Computed values

At the PBE+U level, rhombohedral Eu5Co2C6 (R-3m) shows a magnetic moment per atom of 2.8 μB/atom.
According to PBE, hexagonal Hf5Si3 (P63/mcm) (in the Nb5Si3 lattice) has a DOS within ~0.4 eV of E_F of 0.433 states/eV per atom.
At the PBEsol level, rock-salt LaP (Fm-3m) (+1.2% biaxial strain in the (001) plane) shows an atomic volume of 27 Å^3/atom. As measured, unstrained LaP (Fm-3m) has a volume of 27.18 Å³/atom (diffraction).
At the MACE-MPA-0 (machine-learned potential) level, cristobalite-type GeO2 (P41212) shows a total energy with respect to the P63/mmc structure of -107.2 meV/atom.
According to PBEsol, trigonal Co3Cu2 (P-3m1) (+1.2% [0001] uniaxial strain) has a cell length a of 2.465 Å, a unit-cell edge length c of 20.52 Å, a ρ of 9.348 g/cm^3, a mean distance to the closest neighbouring atom of 2.439 Å, a shortest Co nearest-neighbour distance of 2.415 Å and a longest Co bond length in the first coordination shell of 2.545 Å.
At the revPBE level, rock-salt LaAs (Fm-3m) (remark: doubtful) shows a DOS within ~0.2 eV of E_F of 0.079 states/eV per atom.
According to SevenNet-l3i5 (machine-learned potential), tetragonal SrSnN2 (P4/nmm) (under 20 GPa) has an atomic volume of 15 Å^3/atom.
According to PBE, orthorhombic MnAl2Te4 (Fmm2) (-0.8% (001) biaxial strain) has a magnetic moment per atom of 0.0 μB/atom.